DFT results

Q: What does SevenNet-0 (machine-learned potential) give for Ni2CoPd [No. 187]?
A: The C44 is 48.40 GPa, the Poisson's ratio νH in the Hill approximation is 0.358, the longitudinal wave speed cL in a polycrystal is 5.356 km/s, the polycrystalline transverse sound velocity is 2.518 km/s and the Debye characteristic temperature from elastic data is 366.8 K.

Task: estimate the PET-OMat-S (machine-learned potential) result for Sn3Ge7 [No. 160].
Answer: C44 24.94 GPa, Poisson's ratio νH in the Hill approximation 0.258, theoretical Vickers hardness (Hv, empirical model) 4.070 GPa, longitudinal wave speed cL in a polycrystal 3.995 km/s, polycrystalline transverse sound velocity 2.281 km/s and Debye characteristic temperature from elastic data 249.4 K

Q: What does PBE give for Zn5C2Te [No. 189]?
A: The C44 is 19.97 GPa, the Poisson's ratio νH in the Hill approximation is 0.310, the longitudinal wave speed cL in a polycrystal is 4.407 km/s, the polycrystalline transverse sound velocity is 2.314 km/s and the Debye characteristic temperature from elastic data is 299.1 K.

Q: What does MACE-MPA-0 (machine-learned potential) give for Hg2ZnTe3 [No. 156]?
A: The C44 is 13.43 GPa, the Poisson's ratio νH in the Hill approximation is 0.318, the longitudinal wave speed cL in a polycrystal is 2.920 km/s, the polycrystalline transverse sound velocity is 1.508 km/s and the Debye characteristic temperature from elastic data is 154.4 K.

Task: estimate the MACE-MPA-0 (machine-learned potential) result for TiSi5N8 [No. 82].
Answer: C44 136.8 GPa

Q: What does PET-OMat-S+D3(BJ) (machine-learned potential) give for Sc5InN6 [No. 123]?
A: The C44 is 140.6 GPa, the Poisson's ratio νH in the Hill approximation is 0.210, the longitudinal wave speed cL in a polycrystal is 8.703 km/s, the polycrystalline transverse sound velocity is 5.273 km/s and the Debye characteristic temperature from elastic data is 768.9 K.

Task: estimate the MACE-MPA-0 (machine-learned potential) result for MgGa2N2 [No. 166].
Answer: C44 20.42 GPa, Poisson's ratio νH in the Hill approximation 0.273, longitudinal wave speed cL in a polycrystal 5.206 km/s, polycrystalline transverse sound velocity 2.907 km/s and Debye characteristic temperature from elastic data 421.9 K

Task: estimate the PET-OMAD-S+D3(BJ) (machine-learned potential) result for Zn3STe2 [P3m1].
Answer: C44 21.80 GPa, Poisson's ratio νH in the Hill approximation 0.314, longitudinal wave speed cL in a polycrystal 4.126 km/s, polycrystalline transverse sound velocity 2.150 km/s and Debye characteristic temperature from elastic data 247.9 K

Q: What does LDA give for Cu3Au-type ScPt3?
A: The C44 is 143.2 GPa, the Poisson's ratio νH in the Hill approximation is 0.296, the longitudinal wave speed cL in a polycrystal is 4.815 km/s, the polycrystalline transverse sound velocity is 2.591 km/s and the Debye characteristic temperature from elastic data is 348.8 K.

Task: estimate the rigid-ion Morse (force field) result for SnSiO4 [No. 119].
Answer: C44 10.93 GPa and Poisson's ratio νH in the Hill approximation 0.411

Q: What does PET-OMat-S+D3(BJ) (machine-learned potential) give for TiSiC2 [No. 186]?
A: The C44 is 53.49 GPa, the Poisson's ratio νH in the Hill approximation is 0.317, the longitudinal wave speed cL in a polycrystal is 8.978 km/s, the polycrystalline transverse sound velocity is 4.648 km/s and the Debye characteristic temperature from elastic data is 684.0 K.

Task: estimate the SevenNet-l3i5 (machine-learned potential) result for Hf2GeSiO8 [No. 82].
Answer: C44 72.48 GPa, Poisson's ratio νH in the Hill approximation 0.324, longitudinal wave speed cL in a polycrystal 6.603 km/s, polycrystalline transverse sound velocity 3.371 km/s and Debye characteristic temperature from elastic data 518.1 K

Task: estimate the PET-OMAD-S (machine-learned potential) result for Y3Sc2InSb6 [No. 156].
Answer: C44 37.57 GPa, Poisson's ratio νH in the Hill approximation 0.312, longitudinal wave speed cL in a polycrystal 3.992 km/s, polycrystalline transverse sound velocity 2.087 km/s and Debye characteristic temperature from elastic data 231.2 K

Q: What does MACE-MPA-0 (machine-learned potential) give for Th2PdAu3 [P-6m2]?
A: The C44 is 15.39 GPa, the Poisson's ratio νH in the Hill approximation is 0.427, the longitudinal wave speed cL in a polycrystal is 3.013 km/s, the polycrystalline transverse sound velocity is 1.077 km/s and the Debye characteristic temperature from elastic data is 128.7 K.

Task: estimate the MACE-MPA-0 (machine-learned potential) result for Co3Pt2Si10 [No. 12].
Answer: C44 46.51 GPa, Poisson's ratio νH in the Hill approximation 0.374, longitudinal wave speed cL in a polycrystal 5.940 km/s, polycrystalline transverse sound velocity 2.663 km/s and Debye characteristic temperature from elastic data 368.6 K

Q: What does PET-MAD-S 1.6 (machine-learned potential) give for magnesium germanium nitride (MgGeN2) [No. 156]?
A: The C44 is 66.21 GPa, the Poisson's ratio νH in the Hill approximation is 0.246, the longitudinal wave speed cL in a polycrystal is 7.566 km/s, the polycrystalline transverse sound velocity is 4.393 km/s and the Debye characteristic temperature from elastic data is 634.6 K.

Task: estimate the PET-MAD-S 1.6 (machine-learned potential) result for InAlAs2 [No. 156].
Answer: C44 26.07 GPa, Poisson's ratio νH in the Hill approximation 0.283, theoretical Vickers hardness (Hv, empirical model) 4.766 GPa, longitudinal wave speed cL in a polycrystal 4.697 km/s, polycrystalline transverse sound velocity 2.583 km/s and Debye characteristic temperature from elastic data 290.9 K

Q: What does PET-OMat-S (machine-learned potential) give for trigonal Te [P3121]?
A: The C44 is 23.64 GPa, the Poisson's ratio νH in the Hill approximation is 0.301, the longitudinal wave speed cL in a polycrystal is 2.570 km/s, the polycrystalline transverse sound velocity is 1.371 km/s and the Debye characteristic temperature from elastic data is 139.2 K.
Measurements on Te (P3121) find a C44 of 31.4 GPa (trigonal, adiabatic), a Poisson's ratio of 0.33 (hexagonal), a longitudinal speed of sound of 2610 m/s (hexagonal, 293 K), a transverse speed of sound of 1.41 km/s (polycrystal, 98% dense, ultrasonic pulse-echo) and a Debye temperature of 153 K (trigonal).

Task: estimate the SevenNet-0 (machine-learned potential) result for WMnFe4 [No. 186].
Answer: C44 57.49 GPa, Poisson's ratio νH in the Hill approximation 0.332, longitudinal wave speed cL in a polycrystal 5.158 km/s, polycrystalline transverse sound velocity 2.589 km/s and Debye characteristic temperature from elastic data 379.1 K

Task: estimate the PBE result for Na2InGa [No. 216].
Answer: C44 13.81 GPa, Poisson's ratio νH in the Hill approximation 0.317, longitudinal wave speed cL in a polycrystal 2.972 km/s, polycrystalline transverse sound velocity 1.538 km/s and Debye characteristic temperature from elastic data 177.9 K

Task: estimate the PET-OMAD-S (machine-learned potential) result for InBAs2 [No. 115].
Answer: C44 52.90 GPa, Poisson's ratio νH in the Hill approximation 0.296, theoretical Vickers hardness (Hv, empirical model) 5.696 GPa, longitudinal wave speed cL in a polycrystal 4.780 km/s, polycrystalline transverse sound velocity 2.574 km/s and Debye characteristic temperature from elastic data 314.7 K

Task: estimate the PET-OMat-S (machine-learned potential) result for Mg2Hg4S5Se [No. 156].
Answer: C44 14.55 GPa

Task: estimate the r²SCAN+SOC result for L12 ZrIr3 [No. 221].
Answer: C44 209.6 GPa, Poisson's ratio νH in the Hill approximation 0.263, longitudinal wave speed cL in a polycrystal 5.306 km/s, polycrystalline transverse sound velocity 3.010 km/s and Debye characteristic temperature from elastic data 399.9 K

Task: estimate the MACE-MPA-0 (machine-learned potential) result for Zn2SeTe [No. 156].
Answer: C44 18.30 GPa, Poisson's ratio νH in the Hill approximation 0.306, longitudinal wave speed cL in a polycrystal 3.847 km/s, polycrystalline transverse sound velocity 2.035 km/s and Debye characteristic temperature from elastic data 226.5 K

Q: What does Stillinger-Weber (force field) give for Hg5Se2Te3 [No. 119]?
A: The C44 is 19.25 GPa, the Poisson's ratio νH in the Hill approximation is 0.345, the longitudinal wave speed cL in a polycrystal is 2.858 km/s, the polycrystalline transverse sound velocity is 1.389 km/s and the Debye characteristic temperature from elastic data is 147.3 K.

Q: What does LDA give for fluorite-type cobalt disilicide?
A: The C44 is 97.68 GPa.
Experimentally, CoSi2 (Fm-3m) has a C44 of 84 GPa (single crystal, 298 K, ultrasonic).

Task: estimate the PBEsol result for α-aluminum.
Answer: C44 38.79 GPa
In the lab, Al (Fm-3m) shows a C44 of 28.3 GPa (fcc, single crystal).

Task: estimate the PET-OMat-S (machine-learned potential) result for TaNbN2 [No. 187].
Answer: C44 192.1 GPa

Task: estimate the PBEsol result for InGaSb2 [P3m1] (remark: doubtful).
Answer: C44 19.57 GPa, Poisson's ratio νH in the Hill approximation 0.277, theoretical Vickers hardness (Hv, empirical model) 3.642 GPa, longitudinal wave speed cL in a polycrystal 3.725 km/s, polycrystalline transverse sound velocity 2.070 km/s and Debye characteristic temperature from elastic data 217.2 K

Q: What does PBE give for InGaAlAs3 [No. 156]?
A: The C44 is 29.38 GPa, the Poisson's ratio νH in the Hill approximation is 0.259, the theoretical Vickers hardness (Hv, empirical model) is 4.941 GPa, the longitudinal wave speed cL in a polycrystal is 4.618 km/s, the polycrystalline transverse sound velocity is 2.634 km/s and the Debye characteristic temperature from elastic data is 295.7 K.

Q: What does PBE+D3(BJ) give for In2TeSe [No. 160]?
A: The C44 is 11.85 GPa.

Task: estimate the PET-OMAD-S (machine-learned potential) result for Hf3Ta2Nb2N7 [No. 160].
Answer: C44 206.7 GPa, Poisson's ratio νH in the Hill approximation 0.283, longitudinal wave speed cL in a polycrystal 5.986 km/s, polycrystalline transverse sound velocity 3.293 km/s and Debye characteristic temperature from elastic data 493.7 K